Crystal  Space group  System  Functional  Result  observed
Ba₂IrO₄  I4/mmm  Rb replacing Ba, substitution level 1/10  DFT-r2SCAN  lattice parameter along the a axis 3.994 Å; unit-cell parameter c 13.44 Å; mean dopant-site bond length (CN = 9) 2.893 Å; relative variation of the volume per atom -0.202 %  -
silver indium telluride  I-42d  -  DFT-HSE06  lattice parameter along the a axis 6.533 Å; unit-cell parameter c 12.82 Å  a = 6.467, c = 12.633 Å (diffraction)
ordered Ga₀.₅Al₀.₅P₀.₁₂₅As₀.₈₇₅  R3  Sn replacing Al (site 2 of 2), substitution level 1/8  DFT-r2SCAN  lattice parameter along the a axis 9.901 Å; unit-cell parameter c 11.95 Å; mean dopant-site bond length (CN = 4) 2.694 Å; relative variation of the volume per atom 1.613 %  -
Mo₂P₃  P-6m2  -  DFT-r2SCAN  lattice parameter along the a axis 3.311 Å; unit-cell parameter c 8.203 Å  -
GaS₂  P-1  Al replacing Ga, substitution level 1/12  r2SCAN+D3(BJ)  lattice parameter along the a axis 3.677 Å; b 5.037 Å; unit-cell parameter c 7.474 Å; mean dopant-site bond length (CN = 4) 2.279 Å; relative variation of the volume per atom 0.028 %  -
Ag2ZnI4  Pmn21  Hg substituting for Zn, 1 in 4  DFT-HSE06  lattice parameter along the a axis 9.292 Å; b 7.794 Å; unit-cell parameter c 7.448 Å; mean dopant-site bond length (CN = 4) 2.823 Å; relative variation of the volume per atom 1.356 %  -
Ti₈Al₃  C2/m  Ga replacing Al (next to 12 Ti), substitution level 1/9  DFT-r2SCAN  lattice parameter along the a axis 9.377 Å; b 3.908 Å; unit-cell parameter c 10.22 Å; mean dopant-site bond length (CN = 12) 2.859 Å; relative variation of the volume per atom -0.288 %  -
Sr₂Cu₂ZnO₂Se₂  I4/mmm  -  DFT-r2SCAN  lattice parameter along the a axis 4.051 Å; unit-cell parameter c 18.44 Å  a = 4.056, c = 18.273 Å (tetragonal Sr2Mn3Sb2O2 type, 100 K, single crystal X-ray diffraction)
copper aluminate  I4₁/amd  -  DFT-PBEsol  lattice parameter along the a axis 5.713 Å; unit-cell parameter c 8.079 Å  -
Sn2Ge3C  P3m1  B substituting for C, 1 in 4  DFT-r2SCAN  lattice parameter along the a axis 3.950 Å; unit-cell parameter c 9.989 Å; average distance from the dopant site to its nearest neighbor 2.060 Å; relative variation of the volume per atom 0.095 %  -
V₂Pt₃Se₅Te₅  P1  -  r2SCAN+D3(BJ)  lattice parameter along the a axis 3.802 Å; b 6.923 Å; unit-cell parameter c 13.76 Å  -
dipotassium disulfide  P-62m  -  DFT-r2SCAN  lattice parameter along the a axis 8.510 Å; unit-cell parameter c 5.839 Å; theoretical density 1.936 g/cm³; ⟨d_NN⟩ 2.655 Å; mean interatomic distance between potassium and its 6 nearest neighbouring atoms 3.221 Å  a = 8.49, c = 5.84 Å (Na2O2 type, X-ray diffraction), density 1.973 g/cm³